DFT results

DFT (PBEsol) gives NbReS2Se2 (P3m1, No. 156) a calculated Eg of 0.0 eV.
Experimentally, unstrained SiO2 (P42/mnm) has an optical gap of 8.75 eV (single crystal, 290 K, optical absorption threshold). SCAN predicts that beta-quartz silica ((10-10)-plane biaxial strain: +2%) has a calculated minimum direct energy gap of 6.256 eV.